DFT results

Formula	Symmetry	Case	Theory	Remark	Result	experiment
monoclinic K₃MoO₄(OH)	Cc	-	r2SCAN meta-GGA	-	mean atomic volume 17.0 Å3/atom	-
orthorhombic PbHfS₃	Pnma	-	r2SCAN meta-GGA	-	volumetric mass density 6.59 g/cm3; energy relative to competing phases -14 meV atom⁻¹; crystal binding energy relative to isolated atoms 4.97 eV/atom	density 6.84 g/cm³ (orthorhombic, X-ray density)
tetragonal BH₂	I4₁	-	r2SCAN+rVV10	-	total magnetic moment per atom 0.00 Bohr magnetons per atom	-
rhombohedral MoTeO₆	R3̄	compare: mixture	BEEF-vdW against the same mixture	-	E(compound) − E(competing-phase mixture) in BEEF-vdW 73 meV atom⁻¹	-
SrS3	P-421m	-	r2SCAN meta-GGA	-	theoretical minimum direct band gap 1.87 eV	-
triclinic MoRe₂Se₄	P1̄	-	r2SCAN+rVV10	-	total magnetic moment per atom 0.00 Bohr magnetons per atom	-
ramsdellite-type TiO₂	-	-	HSE06 hybrid DFT	-	theoretical minimum direct band gap 4.28 eV	TiO2 (anatase, I41/amd): smallest direct gap 3.98 eV (experiment quoted from earlier work)
hexagonal PtPb(101̄0) surface	-	-	GGA-PBE	-	specific surface energy 0.60 J m⁻²	-
ferroelectric LiNbO₃	R3c	-	HSE06 hybrid DFT	-	theoretical minimum direct band gap 5.11 eV	smallest direct gap 3.8 eV (single crystal, optical absorption)
Lu9Sc3Ga20O48	R32	-	r2SCAN meta-GGA	-	volumetric mass density 7.23 g/cm3; energy relative to competing phases 14 meV atom⁻¹; crystal binding energy relative to isolated atoms 5.82 eV/atom	-
ThCr2Si2-type ScCo₂Si₂	-	-	r2SCAN meta-GGA	-	volumetric mass density 5.43 g/cm3; energy relative to competing phases -59 meV atom⁻¹; crystal binding energy relative to isolated atoms 5.28 eV/atom; electronic density of states at the Fermi level N(E_F) 0.42 per eV per atom	-
ZrHg	P4/mmm	(100) surface	GGA-PBE	-	specific surface energy 1.43 J m⁻²	-
rhombohedral CoAuO₂(011̄2) surface	R3̄m	without spin polarization	r2SCAN meta-GGA	-	VBM depth below vacuum 4.87 eV	-
B2 YIn	Pm3̄m	-	GGA-PBE	-	volumetric mass density 6.33 g/cm3; energy relative to competing phases -20 meV atom⁻¹; crystal binding energy relative to isolated atoms 3.76 eV/atom; electronic density of states at the Fermi level N(E_F) 0.54 per eV per atom	-
Pt/Ru(0001) at −2% strain, 300 °C, 5 Pa	-	-	RPBE	counted from water less hydrogen	energy of O(ads) 2.40 eV	-
tetragonal LaOF	-	-	r2SCAN+rVV10	-	self-trapping energy of the hole polaron 0.66 eV; self-trapped hole level depth 1.95 eV; hole polaron migration barrier 0.04 eV	-